{"formula": "KPo4Te3", "sg": "Pm-3m, cubic", "xc": "DFT (PBEsol)", "cell volume per atom [Å³ per atom]": 34.5}
{"formula": "TaBSe3", "sg": "P3m1, trigonal", "xc": "r2SCAN+rVV10", "shear modulus [GPa]": 36, "Young's modulus [GPa]": 90}
{"formula": "K2Ba4Sn7Sb2O24", "sg": "P-1", "xc": "DFT (r2SCAN)", "shear modulus [GPa]": 33, "Young's modulus [GPa]": 88}
{"formula": "La2HPO2", "sg": "Imm2, orthorhombic", "xc": "r2SCAN+D4", "bulk modulus K [GPa]": 68}
{"formula": "Rb4SnO4", "sg": "I41/acd", "xc": "GW (G₀W₀@r2SCAN)", "calculated energy band gap [eV]": 4.60}
{"formula": "Cu2BeGe2Si3As8", "sg": "P-4, tetragonal", "case": "wavelength: 193", "xc": "hybrid DFT (HSE06)", "n(193 nm, HSE06)": 1.76, "double refraction at 193 nm calculated from HSE06 hybrid-functional bands": 0.050}
{"formula": "ordered inverse spinel magnesium orthostannate", "sg": "P4122, tetragonal", "case": "start: r²SCAN, carriers: electrons", "xc": "G₀W₀@r2SCAN", "minimum eigenvalue of the G0W0 electron effective mass tensor [m_e]": 0.34, "G0W0 electron effective mass along the heaviest direction [m_e]": 0.34, "assured electron density-of-states effective mass (G0W0) [m_e]": 0.33, "n-type Fermi surface complexity factor Nv*K* from G0W0": 1, "assured Fermi surface complexity factor for electrons from G0W0": 1}
{"formula": "MgSnSbAs", "sg": "I212121, orthorhombic", "xc": "DFT (r2SCAN)", "bulk modulus K [GPa]": 46}
{"formula": "Mg2Mo3O8", "sg": "R3m", "xc": "DFT (r2SCAN)", "shear modulus [GPa]": 51.8, "Young's modulus [GPa]": 140}
{"formula": "chalcopyrite BeSnP2", "case": "carriers: electrons", "xc": "PBEsol, with HSE06's band energies", "mobility of electrons along the most favourable axis, calculated with full matrix elements [cm2/V·s]": 440, "in-plane (basal) mobility of electrons in a uniaxial crystal [cm2/V·s]": 440, "μe ∥ c in a uniaxial crystal [cm2/V·s]": 56, "product of the electron mobility and the 3/2 power of the relative DOS effective mass [cm2/V·s]": 260, "electron momentum scattering time [fs]": 61, "thermopower magnitude at an electron density of 10¹⁸ cm⁻³ from the same model [μV K⁻¹]": 410}
{"formula": "HgZn3Sb8", "sg": "P21", "xc": "r2SCAN+rVV10", "shear modulus [GPa]": 22, "Young's modulus [GPa]": 58}
{"formula": "LiScSb4O8", "sg": "P-4b2, tetragonal", "xc": "r2SCAN+rVV10", "E_form [eV per atom]": -1.99}
{"formula": "Hg3TaW2S6", "sg": "Pmc21", "xc": "r2SCAN+rVV10", "E_form [eV per atom]": -0.78}
{"formula": "Sc8Co7Rh", "sg": "Pm-3m, cubic", "xc": "DFT (r2SCAN)", "largest site-resolved magnetic moment [μ_B]": 1.24, "saturation magnetic polarisation Js [T]": 0.01, "spin polarization ratio at the Fermi energy (absolute value) [%]": 8, "energy by which FM order is favored over the best competing order [meV per magnetic atom]": -20}
{"formula": "BeTe", "sg": "F-43m", "case": "carriers: holes", "xc": "a thermal average over PBEsol's bands (fitted to HSE06's, with spin-orbit coupling)", "m*h,cond (HSE06 bands) [m_e]": 0.398}
{"formula": "Zr7I6Br8", "sg": "R3", "case": "temperature: 300", "xc": "r2SCAN+rVV10", "largest principal value of the r2SCAN BTE lattice thermal conductivity tensor at 300 K [W m⁻¹ K⁻¹]": 10.31, "direction-averaged phonon thermal conductivity of the isotopically pure crystal at 300 K from the Boltzmann transport equation with r2SCAN [W m⁻¹ K⁻¹]": 7.29, "four-phonon contribution to the total scattering rate of heat-carrying phonons at 300 K (BTE, r2SCAN) [%]": 3.2, "Λ50 at 300 K (phonon BTE, r2SCAN) [nm]": 94.8, "lattice thermal conductivity κa at 300 K from r2SCAN BTE calculations [W m⁻¹ K⁻¹]": 10.31, "lattice thermal conductivity along the b axis at 300 K (BTE, r2SCAN) [W m⁻¹ K⁻¹]": 10.31}
{"formula": "GdAgO3", "sg": "Pbcm, orthorhombic", "xc": "HSE06, on the structure from r2SCAN, of the electrons alone, at long wavelengths", "optical birefringence from the HSE06 hybrid functional": 0.582, "n_HSE06": 2.370}
{"formula": "scheelite-type LiBiF4", "xc": "DFT (r2SCAN)", "static relative permittivity": 18.8}
{"formula": "Ta2V3Ge", "sg": "P63/mmc, hexagonal", "xc": "isotropic Eliashberg theory in r2SCAN", "isotropic Eliashberg Tc [K]": 11.5}
{"formula": "Sn5PoTe4", "sg": "I4mm, tetragonal", "xc": "r2SCAN+rVV10", "mass per unit volume [g/cm3]": 6.73, "formation energy ΔEcp relative to the most competing phases [meV/atom]": 2, "cohesive energy [eV per atom]": 3.23}
{"formula": "Magnéli phase tetravanadium heptoxide", "experimental value": "volume 10.04 Å³/atom (diffraction)", "xc": "r2SCAN+U", "cell volume per atom [Å³ per atom]": 10.1}
{"formula": "zinc-blende ZnS", "case": "temperature: 300", "experimental value": "thermal conductivity 27 W/(m K) (300 K)", "xc": "Boltzmann equation in PET-MAD, on a structure that the potential relaxed and DFT didn't", "relative coherence contribution to the lattice thermal conductivity at 300 K (BTE, machine-learned potential) [%]": 1.21, "four-phonon scattering fraction for heat-carrying phonons at 300 K (BTE, MLIP) [%]": 24.1, "phonon mean free path at 50% cumulative lattice thermal conductivity at 300 K (BTE, machine-learning potential) [nm]": 399.0, "κph(300 K) along a from Boltzmann transport with a machine-learned force field [W m⁻¹ K⁻¹]": 43.85, "lattice contribution to the thermal conductivity along b at 300 K (Boltzmann transport, ML interatomic potential) [W m⁻¹ K⁻¹]": 43.85, "κph ∥ c (300 K, BTE, ML potential) [W m⁻¹ K⁻¹]": 43.85}
{"formula": "BiCuTe", "sg": "Pnma, orthorhombic", "xc": "r2SCAN+rVV10", "mass per unit volume [g/cm3]": 7.50, "formation energy ΔEcp relative to the most competing phases [meV/atom]": 132, "cohesive energy [eV per atom]": 3.08, "D(EF) [per eV per atom]": 0.043}
{"formula": "AlWO4", "sg": "C2/m, monoclinic", "experimental value": "volume 9.78 Å³/atom (diffraction)", "xc": "r2SCAN, at 300 K with vibrations", "V(300 K) from r2SCAN with phonon contributions [Å³ per atom]": 9.98}